r2SCAN gives an O atom (bonded to 2 In and 1 Ga; 3.64 Å from the defect) at an O vacancy holding two H (charge +2; as one H on metal and a hydroxyl; the missing O was bonded to 3 In and 1 Ga; nearest metals In at 2.1 Å, Ga at 2.1 Å, In at 2.4 Å, In at 2.6 Å and In at 3.3 Å) in amorphous oxide of In and Ga in the atomic ratio 2:1 (remark: such values missed their lab check; a learned potential made the glass) a nuclear quadrupole coupling constant C_Q of ¹⁷O of 5.13 MHz and an EFG asymmetry parameter η of 0.44. RPBE//rev-vdW-DF2 predicts that HCHO on Ni-terminated δ-Ni2Si(100), axes b < a < c (remark: the same calculation in rev-vdW-DF2 missed its lab check) has a surface binding energy of the adsorbate, Eb (negative if bound) of -0.44 eV and a ΔEf (vs. CH4(g), H2O(g), H2(g)) of 1.93 eV. PBEsol ΔSCF on r2SCAN+rVV10 geometries predicts that an N atom (in C6H18N3Sn; bonded to 2 C and Sn; one of 3 alike) of the adsorbed product of the step Si-H* + Sn(NMe2)4 → Si-Sn(NMe2)3* + HNMe2 on Si(100)-(2×1), with one H on each dimer atom (coverage 0.85 per nm²) (remark: its lab check passed, but had no case like this; the product may have lower forms) has a N 1s core ionization energy (relative to the vacuum level of the surface with no adsorbate, calibrated using one experimental peak) of 402.22 eV. r2SCAN predicts that an O atom (bonded to 1 In, 1 Ga and 1 Zn at 1.79 to 2.07 Å) in amorphous form of InGaZnO4 (defect-free, quenched sample 1) (remark: such values missed their lab check; a learned potential made the glass) has a nuclear quadrupole coupling constant C_Q of ¹⁷O of 5.27 MHz and an EFG asymmetry parameter η of 0.86. ωB97X-D3(BJ) gives gaseous AlFCl⁺ (singlet, cation of: chlorofluoroaluminium) a charge on the Al atom from Hirshfeld population analysis (HPA) of 1.16 e, a charge on the F atom from Hirshfeld population analysis (HPA) of -0.20 e and a charge on the Cl atom from Hirshfeld population analysis (HPA) of 0.04 e. B3LYP-D4/C-PCM predicts that the second transition state in the aqueous cleavage of the Si-O bond of Si(OH)3-OSiH3 (a cluster model of SiO2) by acid hydrolysis with H3O⁺ (1 further explicit water, etchant at 1 mol/L, associative path; at this point: Si-O breaks and H transfer) has a Si(central)–O(leaving) bond length of 2.279 angstrom and a modulus of the imaginary frequency ωi of 163 cm⁻¹. r2SCAN gives Gd,F-codoped t-ZrO2 (P42/nmc) with 3.12% Gd on the cation sublattice and 1.56% F on the anion sublattice (stress-free, one quasi-random Zr31GdO63F cell) (remark: not checked against measurements) a ⟨ε∞⟩ of 5.02. r2SCAN gives an O atom (bonded to 4 Zn; 3.83 Å from the defect) at an O vacancy (charge +2; the missing O was bonded to 1 Ga and 2 Zn; nearest metals Zn at 1.9 Å, Ga at 2.4 Å, Zn at 2.5 Å, Ga at 2.8 Å and Zn at 3.6 Å) in non-crystalline In–Ga–Zn oxide with [In]:[Ga]:[Zn] = 1:3:6 (remark: not checked against measurements; a learned potential made the glass; without the cell's charged background, about 0.2 eV higher per unit of positive charge; with the core hole its sign may differ) an O 1s XPS binding energy shift (initial-state approximation) referenced to the mean of all O sites in the defect-free film of 0.34 eV and an initial-state ΔBE(O 1s) vs. the same atom without the defect of -0.17 eV. LAK with a full core hole on r2SCAN geometries predicts that an O atom (neighbours Ga at 1.87 Å (which has 5 O), Ga at 1.88 Å (5 O), Zn at 2.01 Å (5 O)) in non-crystalline In–Ga–Zn oxide with [In]:[Ga]:[Zn] = 1:2:1 (defect-free, quenched sample 1, 1 eV broadening, energy scale calibrated to ZnO's measured peak) (remark: such values missed their lab check; a learned potential made the glass) has a position of the 5th of 5 absorption peaks at the O K edge of 545.5 eV. PBEsol (partly with r2SCAN force constants) + T-matrix predicts that gallium on the boron site in c-boron nitride (neutral) (remark: not checked against measurements) has a resonant frequency of phonon–defect scattering of 7.1 THz. ωB97M-V/SMD//B3LYP-D4 predicts that the second transition state in the aqueous cleavage of the Si-O bond of Si(CH3)(OH)2-OSiH3 (a cluster model of a low-k organosilicate) by F⁻ with NH4⁺ (3 further explicit waters, etchant at 1 mol/L, its parts already together, associative path; at this point: Si-O breaks) has a WBI(Si–O_leaving) of 0.23, an IAO charge on the central Si atom of 1.83 e and an IAO charge q(O) of the leaving atom of -1.04 e. HSE06 on r2SCAN geometries gives a Zn atom (bonded to 5 O; to 4 O without the defect; 3.27 Å from the defect) at interstitial H (charge -1; as H on metal; nearest metals Zn at 1.6 Å, In at 1.9 Å, In at 3.0 Å, Zn at 3.3 Å and Zn at 3.3 Å) in non-crystalline In–Ga–Zn oxide with [In]:[Ga]:[Zn] = 2:2:1 (remark: such values missed their lab check; a learned potential made the glass; usually not the lowest form at this charge; includes a lasting rearrangement of the glass) a ⁶⁷Zn NQCC (C_Q) of -28.2 MHz. r2SCAN + SOC gives Heusler LiRhGa2 (remark: not checked against measurements) an electron-phonon mass enhancement parameter λ of 0.787, a transport e-ph coupling strength λtr of 0.832 and a logarithmically averaged phonon energy ħω_log of 10.1 meV. Experimentally, LiRhGa2 (Fm-3m) has an electron–phonon coupling constant of 0.52 (polycrystal, by McMillan's formula, inverted McMillan formula from Tc and the Debye temperature). r2SCAN-D4//ωB97X-D3(BJ) predicts that Cl⁻ production by DEA to gas-phase NbOCl2 with NbOCl as the neutral fragment (remark: not checked against measurements) has a thermochemical threshold at 0 K of 1.33 eV. LAK on r2SCAN geometries gives a Zn atom (bonded to 4 O; 3.49 Å from the defect) at interstitial H (charge +1; as a hydroxyl; nearest metals In at 2.6 Å, In at 2.6 Å, In at 2.7 Å, In at 2.8 Å and Zn at 3.5 Å) in non-crystalline In–Ga–Zn oxide with [In]:[Ga]:[Zn] = 5:1:6 (remark: such values missed their lab check; a learned potential made the glass; includes a lasting rearrangement of the glass) a ⁶⁷Zn NQCC (C_Q) of 21.2 MHz. r2SCAN + SOC + Boltzmann transport with a constant relaxation time gives YZn5 [P6/mmm] (r2SCAN structure) (remark: the same calculation in r2SCAN missed its lab check on Hall coefficients for a constant mean free path) a 295 K ordinary Hall coeff. (low field, B along a, − for electrons, + for holes) of 2.19 ×10⁻¹⁰ m³/C, an ordinary weak-field Hall coefficient at 295 K with the field along the c axis (negative for electron-like carriers) of 3.51 ×10⁻¹⁰ m³/C and an ordinary Hall coefficient R0 in the weak-field limit at 295 K, averaged over directions (negative for electron-like carriers) of 2.63 ×10⁻¹⁰ m³/C. RPBE predicts that an N-terminated rock-salt TiN(111) barrier layer of 15 atomic planes between fcc Cu(111) leads (listed from the bottom up, matched at 13:9:13 surface cells, strained by up to 1%, each crystal's close-packed rows turned from the last one's by 14° then 14°, the two leads aligned) (remark: the same calculation in r2SCAN missed its lab check; an idealized interface) has a work of adhesion between the TiN and the upper Cu of 0.94 J/m2. ωB97X-D3(BJ) predicts that gaseous V(NH2) (name: amidovanadium) has a harmonic vibrational wavenumber (mode 1 of 6, in increasing order) of 469 cm⁻¹, a harmonic vibrational wavenumber (mode 2 of 6, in increasing order) of 507 cm⁻¹, a harmonic vibrational wavenumber (mode 3 of 6, in increasing order) of 664 cm⁻¹, a harmonic vibrational wavenumber (mode 4 of 6, in increasing order) of 1564 cm⁻¹, a harmonic vibrational wavenumber (mode 5 of 6, in increasing order) of 3544 cm⁻¹ and a harmonic vibrational wavenumber (mode 6 of 6, in increasing order) of 3632 cm⁻¹. r2SCAN-D4//PBE0-D3(BJ) gives the gas-phase reaction Ca(OAc)2 → Ca(OAc) + OAc (remark: not checked against measurements) a reaction enthalpy for bond cleavage at 298 K of 518.6 kJ mol⁻¹. r2SCAN+rVV10 gives a Mo atom (bonded to 6 C) of intact adsorbed Mo(CO)6 on pristine W(110) (coverage 0.88 per nm²) (remark: at best metastable, as a reacted form is lower) a Mo-C bond length (min) of 2.06 angstrom, a d_max(Mo–C) of 2.14 angstrom and a Δz above the uppermost heavy atom of the adsorbate-free surface of 2.5 angstrom. PBE0-D3(BJ)/SMD//B3LYP-D4 predicts that Ge–H oxidation in Ge(SiH3)F2–H (SiGe model cluster) by HO2⁻(aq) (3 further explicit waters, etchant at 1 mol/L, an alternative to the lowest path found, multistep oxidation) (remark: this method missed its lab check; ωB97M-V's barriers for Ge and SiGe are far above those from measured etch rates) has a Gibbs energy of activation at 25 °C taken as the largest increase from the reactants or any preceding minimum of 107.6 kJ mol⁻¹. r2SCAN+rVV10 gives the reaction [C2H5O]* + MoOCl4 → Cl* + [C2H5O]MoOCl3 at a full inhibitor layer of ethanol (bound by EtOH + OH* → C2H5O* + H2O; 3.4 per nm²), less one molecule per cell, on non-crystalline SiO2 with 4.1 surface OH groups per square nanometer (1.45 nm² cell) (remark: one patch of a glass that a learned potential made; the slab has a lower form) a transition-state Mo–O distance (reacting atoms) of 2.11 angstrom, a transition-state Cl–Si distance (reacting atoms) of 2.59 angstrom, a transition-state Mo–Cl distance (reacting atoms) of 2.50 angstrom and a transition-state O–Si distance (reacting atoms) of 1.79 angstrom. ωB97X-D3(BJ) gives the gas-phase abstraction Ga(CH3)3 + Cl → Ga(CH2)(CH3)2 + HCl a q_Ga (Hirshfeld, product 1) of 0.49 e, a d(Cl–H) of the new bond in the second product of 1.28 angstrom, a Cl–H Mayer bond order in the second product (new bond) of 0.99 and a Hirshfeld partial charge q(Cl) in the second product of -0.13 e. scalar-relativistic r2SCAN gives the isolated neutral Cr–Re diatomic system (lowest electronic state found, head-on collision, by centre-of-mass energy) (remark: not checked against measurements; lacks spin-orbit coupling, which matters here) a distance of closest approach r0 at E = 1 eV of 1.638 angstrom, a distance of closest approach r0 at E = 3 eV of 1.553 angstrom, a distance of closest approach r0 at E = 10 eV of 1.414 angstrom, a distance of closest approach r0 at E = 30 eV of 1.250 angstrom and a distance of closest approach r0 at E = 100 eV of 1.040 angstrom. HSE06 on r2SCAN geometries predicts that an In atom (bonded to 7 O; 3.45 Å from the defect) at an O vacancy holding two H (charge +2; as one H on metal and a hydroxyl; the missing O was bonded to 4 In; nearest metals In at 2.1 Å, In at 2.5 Å, In at 2.8 Å, In at 2.9 Å and In at 3.5 Å) in amorphous In2O3 (remark: such values missed their lab check, which had only other elements; a learned potential made the glass) has an indium-115 quadrupolar coupling C_Q of 107 MHz. r2SCAN+rVV10//rev-vdW-DF2 predicts that CH2CC/RuAl(100) (Al-terminated) (remark: the same calculation in rev-vdW-DF2 missed its lab check) has an energy of formation from CH4(g) and H2(g) of 4.90 eV. RPBE//r2SCAN+rVV10 predicts that the reaction Al* + 3 F* + 2 SiH4(g) → Al vacancy + AlH2F(g) + 2 SiH3F(g) at a top Al atom (originally bonded to 5 F) on α-AlF3(11-20) (1.39 nm² cell) (remark: r2SCAN+rVV10 missed its lab check on which materials etch) has a total reaction energy per atom removed of 3.38 eV. PBE0-D3(BJ) predicts that the gas-phase reaction ScCp2(vinyl) → ScCp2 + vinyl (remark: not checked against measurements) has a reaction enthalpy for bond cleavage at 298 K of 287.8 kJ mol⁻¹ and a ΔrS(298 K, 1 bar) of 186 J/(mol K). r2SCAN+rVV10 predicts that a full inhibitor layer of acetylacetone (enol) (bound by Hacac → C5H7O2* + ½ H2) on bare Mo(110) surface (1.54 nm² cell, 3.3 molecules per nm²) (remark: this form may be reached only by further steps) has a mean interatomic distance of the C-Mo bonds to the surface of 2.37 angstrom, a mean interatomic distance of the O-Mo bonds to the surface of 2.19 angstrom, a mean qB of the largest adsorbed fragment of each molecule of -1.74 e and a Δμz of the cell relative to the uninhibited surface, with z along the outward normal and positive meaning positive end outward of 1.39 e Å. transition-state theory on r2SCAN+rVV10 predicts that the ligand transfer F* + AlCl(CH3)2 → Cl* + AlF(CH3)2, which hands Cl to a top Ga atom (originally bonded to 3 F and 2 O; already with 2 Cl in place of as many F) on fluorinated β-Ga2O3 (010) surface with an F coverage of 11.6 nm⁻² (1.37 nm² cell) (remark: this method missed its lab check on barriers; a higher saddle may lie on the way; the products lie above the transition state; the surface is metastable, as it has a lower form) has a log10 of the rate coefficient in s⁻¹ for crossing the activation barrier from the adsorbed state, 150 °C of 3.8, a log10 of the rate coefficient in s⁻¹ for crossing the activation barrier from the adsorbed state, 250 °C of 5.3 and a log10 of the rate coefficient in s⁻¹ for crossing the activation barrier from the adsorbed state, 350 °C of 6.4. PBEsol ΔSCF on r2SCAN+rVV10 geometries predicts that an O atom (bonded to H and C; donating an H bond to O) of intact adsorbed acetic acid on amorphous Al2O3 with 7.2 OH per nm² (coverage 0.90 per nm²) (remark: not checked against measurements; one small patch, and a learned potential made the glass; the surface is metastable, as it has a lower form) has an O 1s BE shift (ref. O bound to H and C in AcOH gas) of -1.09 eV. r2SCAN predicts that a regular C-C bond with added 2 H near the interface of SiO2 on the polar faces of 4H-SiC (model 4) (1.1 Å into the 4H-SiC from interface 1, the Si face, (0001), of 4H-SiC against SiO2) (remark: one site in one model; the defect moves or rebonds away from this site; this method missed its lab check) has a C-H bond length, charge state 0 of 1.095 angstrom, a harmonic C-H stretch wavenumber, charge state 0 of 3001 cm⁻¹, an anharmonic C–H stretch-mode frequency at charge state 0 of 2877 cm⁻¹, a harmonic C–deuterium stretch wavenumber, q = 0 of 2203 cm⁻¹ and an anharmonic C–D stretching-mode wavenumber (q = 0) of 2136 cm⁻¹.